Simulation summary

## Al5As2Sb3 [R3m], neutral Al vacancy (site 1 of 5), 40-atom cell
LDA results
remark: doubtful: the moment doesn't fit the electron count, so bands are partly filled on this k-mesh
total spin moment ms of the cell: 0.770 μ_B
largest atomic spin magnetic moment: 0.362 μ_B

## C4MoTa4(100) slab [I4/m], 10.4 Å thick film
r²SCAN results
N(E) within ~0.2 eV of EF: 0.429 states/eV per atom

## Ir3Rh2 [I4/mmm], V_Ir^0 (next to 8 Ir and 4 Rh), 25-atom simulation cell
TPSS results
N(E) within ~0.4 eV of EF: 1.117 states/eV per atom

## AgZn5 [P-62m]
LDA results
N(E) within ~0.4 eV of EF: 0.191 states/eV per atom

## CuPt(001) slab [I4_1/amd], 3.8 Å thick film
r2SCAN+SOC results
calculated energy gap: 0.00 eV

## PbGe2Br6 [R-3m], neutral Pb-on-Ge antisite, 36-atom cell
vdW-DF-C09 results
remark: doubtful: the cells may differ in a second way, such as a distortion that only some of them made, so their differences needn't come from the stated change
calculated largest spacing between adjacent energy levels near the Fermi level: 2.167 eV
calculated occupied-unoccupied gap: 2.167 eV

## AgF6KZr [P312]
HSE06 results
unit cell dimension a: 6.112 Å
c: 5.361 Å

## Ga2Mg4Sr [Cmmm]
PBEsol results
N(E) within ~0.2 eV of EF: 0.421 states/eV per atom
polycrystalline shear modulus in the Voigt-Reuss-Hill approximation: 27.22 GPa
polycrystalline Young's modulus (Hill): 66.98 GPa
Voigt-Reuss-Hill Poisson ratio ν_VRH: 0.230
longitudinal wave speed cL in a polycrystal: 4.856 km/s
polycrystalline transverse sound velocity: 2.874 km/s

## AlAs2In2Sb(100) slab [I-4m2], 4.3 Å thick film
r²SCAN results
ionization potential (IP): 4.97 eV

## niobium(II) oxide [Pm-3m], Mg_Nb, substitution level 1/12
N12 results
N(E) within ~0.4 eV of EF: 0.370 states/eV per atom

## PdCu2Zn3 [P4/mmm]
HSE06 results
calculated energy gap: 0.00 eV

## As4In7Sb3 [R3], Si_As (site 2 of 2), substitution level 1/8
LDA results
remark: doubtful: it includes the strain energy of another functional's geometry
substitution energy E_sub: 1.35 eV

## F4IrO2Rb2 [C2/m]
LDA results
net spin moment: 0.11 μB per atom

## AgSc2Zr2(110) slab [I4/mmm], 4.5 Å thick film
HSE06 results
remark: doubtful: it includes the strain energy of another functional's geometry
surface formation energy: 1.17 J/m2

## NiZn4Zr5 [P4/mmm]
BEEF-vdW results
remark: doubtful: it includes the strain energy of another functional's geometry
E_form: -0.28 eV atom⁻¹

## AgBaMg(001) slab [Pnma], 17.9 Å thick film
MACE-MPA-0 (machine-learned potential) results
surface formation energy: 0.41 J/m2

## cubic RbNiF3 [Pm-3m], Fe substituting for Ni, 1 in 6
r²SCAN results
remark: doubtful: the run may have ended in a false, metastable or unconverged electronic or spin state
mean distance between the dopant and its 6 nearest neighbours: 2.068 Å

## SSc2Te2 [Cm], sheet, 2 monolayers
LDA results
cleaving energy: 0.23 J/m2

## AuCrPt6 [P4/mmm], Cr_Pt^0 (next to 4 Cr and 8 Pt), 32-atom simulation cell
r²SCAN results
avg. 1NN radial relaxation around the defect (+ outward, − inward): -0.024 Å
largest atomic shift in the host crystal: 0.066 Å

## MgO3Zn2(010) slab [Cc], 4.8 Å thick film
BEEF-vdW results
calculated minimum direct band gap: 1.864 eV
lab value: MgO3Zn2 (alloy, P63mc): band gap 3.99 eV (film, optical transmission)

## ordered ZnS0.375Se0.375Te0.25 [P3m1], Bi_Te (site 1 of 2), substitution level 1/6
TM results
remark: doubtful: it includes the strain energy of another functional's geometry
substitution energy E_sub: 1.77 eV

## La2AgSi3 [Fmmm], Ba substituting for La (next to 4 Ag and 8 Si), 1 in 8
PBEsol results
N(E) within ~0.4 eV of EF: 0.446 states/eV per atom

## ZrNbSe4 [P2/m], sheet, 2 layers
LDA results
calculated energy gap: 0.00 eV

## Ag8Au3 [C2/m]
SevenNet-l3i5 (machine-learned potential) results
polycrystalline shear modulus in the Voigt-Reuss-Hill approximation: 22.05 GPa
polycrystalline Young's modulus (Hill): 61.81 GPa
Voigt-Reuss-Hill Poisson ratio ν_VRH: 0.402
longitudinal wave speed cL in a polycrystal: 3.326 km/s
polycrystalline transverse sound velocity: 1.348 km/s
ΘD (elastic): 173.1 K